Simulation summary

| crystal | space group | system | measured | theory | remark | result |
|---|---|---|---|---|---|---|
| CKN | #9 | - | CKN (cubic, Fm-3m): density = 1.52 g/cm³ | PBEsol | - | a-axis lattice constant 7.347 Å; b lattice parameter 4.383 Å; c 8.808 Å; mass density 1.608 g/cm³; mean distance to the closest neighbouring atom 1.723 Å; ⟨d_NN⟩ for N 1.176 Å |
| Al3As2P | #44 | - | - | r2SCAN | - | a-axis lattice constant 3.967 Å; b lattice parameter 11.89 Å; c 5.604 Å; mass density 3.288 g/cm³; mean distance to the closest neighbouring atom 2.401 Å; minimum first-shell distance around Al 2.373 Å |
| AsBrSe | #11 | - | - | r2SCAN+D3(BJ) | - | a-axis lattice constant 6.375 Å; b lattice parameter 3.783 Å; c 6.629 Å; mass density 4.857 g/cm³; mean distance to the closest neighbouring atom 2.598 Å; average distance d_avg from Br to the 3 nearest atoms 2.896 Å |
| AlPd4Zn3 | #139 | - | - | r2SCAN | - | a-axis lattice constant 4.391 Å; c 11.61 Å; mass density 9.628 g/cm³; mean distance to the closest neighbouring atom 2.626 Å |
| La3MgY2 | #123 | -0.75% uniaxial strain along [110] | - | PBEsol | - | a-axis lattice constant 3.628 Å; c 14.51 Å; mass density 5.380 g/cm³; mean distance to the closest neighbouring atom 3.485 Å; minimum first-shell distance around Mg 3.411 Å; first-shell Mg bond distance (max.) 3.628 Å |
| Al3As3InP | #25 | -1% uniaxial strain along [010] | - | r2SCAN | - | a-axis lattice constant 4.051 Å; b lattice parameter 4.010 Å; c 11.53 Å; mass density 4.004 g/cm³; mean distance to the closest neighbouring atom 2.452 Å; minimum first-shell distance around As 2.445 Å |
| SnO | P213 | - | SnO (tP4, P4/nmm): density = 6.45 g/cm³ | HSE06 | - | a-axis lattice constant 5.263 Å; mass density 6.137 g/cm³; mean distance to the closest neighbouring atom 2.140 Å; average distance d_avg from Sn to the 3 nearest atoms 2.140 Å |
| CdO | #36 | - | CdO (rock-salt, Fm-3m): density = 8.15 g/cm³ | PBEsol | - | a-axis lattice constant 3.640 Å; b lattice parameter 6.298 Å; c 5.686 Å; mass density 6.544 g/cm³; mean distance to the closest neighbouring atom 2.192 Å; average distance d_avg from O to the 4 nearest atoms 2.198 Å |
| Ta3W2Zr | #123 | +1% uniaxial strain along [001] | - | r2SCAN | - | a-axis lattice constant 3.247 Å; c 10.29 Å; mass density 15.34 g/cm³; mean distance to the closest neighbouring atom 2.809 Å; minimum first-shell distance around Ta 2.749 Å; first-shell Ta bond distance (max.) 3.247 Å |
| CuInSSe | #24 | - | - | r2SCAN | - | a-axis lattice constant 5.653 Å; b lattice parameter 5.662 Å; c 11.41 Å; mass density 5.263 g/cm³; mean distance to the closest neighbouring atom 2.386 Å |
| B20 AlPt | - | - | a = 4.863 Å (FeSi type, powder XRD with LaB6 standard), density = 12.8 g/cm³ (X-ray) | r2SCAN | - | a-axis lattice constant 4.878 Å; mass density 12.71 g/cm³; mean distance to the closest neighbouring atom 2.603 Å; minimum first-shell distance around Al 2.603 Å; first-shell Al bond distance (max.) 2.625 Å |
| PdTe5 | #10 | - | - | r2SCAN | - | a-axis lattice constant 5.199 Å; b lattice parameter 4.159 Å; c 8.208 Å; mass density 6.964 g/cm³; mean distance to the closest neighbouring atom 2.787 Å; angle β between the conventional lattice vectors a and c 90.00 degrees |
| Bi2KMg4Sb | #123 | +0.8% uniaxial strain along [001] | - | HSE06 | - | a-axis lattice constant 4.738 Å; c 11.31 Å; mass density 4.422 g/cm³; mean distance to the closest neighbouring atom 3.041 Å; minimum first-shell distance around K 3.989 Å; first-shell K bond distance (max.) 4.738 Å |
| MnIrCoSi | F-43m | at 12 GPa | - | r2SCAN | - | a-axis lattice constant 5.739 Å; mass density 11.74 g/cm³; mean distance to the closest neighbouring atom 2.485 Å; mean distance d_avg of the 8 nearest atoms from the Si site 2.485 Å |
| BiSb3S6 | Cm | at 1 GPa | - | rVV10 | - | a-axis lattice constant 19.84 Å; b lattice parameter 3.963 Å; c 6.947 Å; mass density 4.973 g/cm³; mean distance to the closest neighbouring atom 2.683 Å; minimum first-shell distance around Bi 2.796 Å |
| cinnabar HgTe | - | - | HgTe (sphalerite, F-43m): density = 8.0855 g/cm³ (298 K, X-ray density) | HSE06 | - | a-axis lattice constant 4.724 Å; c 10.34 Å; mass density 8.179 g/cm³; mean distance to the closest neighbouring atom 2.695 Å; minimum first-shell distance around Hg 2.695 Å; first-shell Hg bond distance (max.) 2.695 Å |
| Al3As2GaP2 | #25 | - | - | r2SCAN | - | a-axis lattice constant 3.943 Å; b lattice parameter 3.944 Å; c 11.13 Å; mass density 3.478 g/cm³; mean distance to the closest neighbouring atom 2.406 Å |
| SnS2 | R-3m | - | a = 3.64, c = 53 Å (rhombohedral R-3m); SnS2 (P-3m1): density = 4.47 g/cm³ | r2SCAN+D3(BJ) | - | a-axis lattice constant 3.659 Å; c 53.60 Å; mass density 4.396 g/cm³; mean distance to the closest neighbouring atom 2.569 Å; minimum first-shell distance around S 2.569 Å; first-shell S bond distance (max.) 2.569 Å |
| Cl2O | #141 | - | - | r2SCAN+D3(BJ) | - | a-axis lattice constant 7.595 Å; c 8.996 Å; mass density 2.225 g/cm³; mean distance to the closest neighbouring atom 1.718 Å |
| Ti2MoNi | P4/mmm | - | - | r2SCAN | - | a-axis lattice constant 3.112 Å; c 6.020 Å; mass density 7.132 g/cm³; mean distance to the closest neighbouring atom 2.662 Å |
| V4NiPd | Cmmm | +3% biaxial strain in the (001) plane | - | r2SCAN | - | a-axis lattice constant 4.086 Å; b lattice parameter 12.43 Å; c 3.103 Å; mass density 7.772 g/cm³; mean distance to the closest neighbouring atom 2.559 Å; minimum first-shell distance around V 2.556 Å |
| Au4PdY | #216 | - | - | r2SCAN | - | a-axis lattice constant 7.708 Å; mass density 14.26 g/cm³; mean distance to the closest neighbouring atom 2.875 Å |
| TaNb2 | Cmcm | - | - | r2SCAN | - | a-axis lattice constant 3.308 Å; b lattice parameter 13.97 Å; c 4.684 Å; mass density 11.26 g/cm³; mean distance to the closest neighbouring atom 2.840 Å |
| CuLaSi | #194 | - | a = 4.265, c = 8.154 Å (diffraction) | r2SCAN | - | a-axis lattice constant 4.219 Å; c 8.374 Å; mass density 5.932 g/cm³; mean distance to the closest neighbouring atom 2.694 Å; minimum first-shell distance around La 3.212 Å; first-shell La bond distance (max.) 3.212 Å |
| AuCaF5 | #2 | -0.5% biaxial strain in the (001) plane | - | r2SCAN | - | a-axis lattice constant 4.268 Å; c 5.972 Å; mass density 4.675 g/cm³; mean distance to the closest neighbouring atom 1.987 Å; minimum first-shell distance around F 1.924 Å; first-shell F bond distance (max.) 2.134 Å |
| Sb3SiTi2 | #115 | - | - | r2SCAN | - | a-axis lattice constant 3.799 Å; c 8.252 Å; mass density 6.820 g/cm³; mean distance to the closest neighbouring atom 2.801 Å |
| AlAsCdSe | #160 | -1% biaxial strain in the (0001) plane | - | r2SCAN | - | a-axis lattice constant 4.079 Å; c 20.87 Å; mass density 4.859 g/cm³; mean distance to the closest neighbouring atom 2.475 Å; minimum first-shell distance around Se 2.417 Å; first-shell Se bond distance (max.) 2.643 Å |
| Al3CeCu | #42 | - | - | PBEsol | - | a-axis lattice constant 5.942 Å; b lattice parameter 5.944 Å; c 10.40 Å; mass density 5.145 g/cm³; mean distance to the closest neighbouring atom 2.527 Å; average distance d_avg from Ce to the 16 nearest atoms 3.272 Å |
| SSn2Te2 | #12 | - | - | r2SCAN+rVV10 | - | a-axis lattice constant 7.161 Å; b lattice parameter 4.123 Å; c 9.997 Å; mass density 6.065 g/cm³; mean distance to the closest neighbouring atom 2.891 Å; average distance d_avg from S to the 6 nearest atoms 2.885 Å |
| NbNi2TiZn2 | #164 | at 20 GPa | - | r2SCAN | - | a-axis lattice constant 4.125 Å; c 4.937 Å; mass density 8.878 g/cm³; mean distance to the closest neighbouring atom 2.411 Å; minimum first-shell distance around Zn 2.382 Å; first-shell Zn bond distance (max.) 2.703 Å |
| In3N2P | #156 | +3% uniaxial strain along [11-20] | - | r2SCAN | - | a-axis lattice constant 3.735 Å; c 18.28 Å; mass density 5.949 g/cm³; mean distance to the closest neighbouring atom 2.246 Å; minimum first-shell distance around In 2.167 Å; first-shell In bond distance (max.) 2.518 Å |
| Ca2AgIn | P4/mmm | - | - | r2SCAN | doubtful: the k-mesh, or the interpolation on it, may be too coarse | a-axis lattice constant 3.686 Å; c 7.872 Å |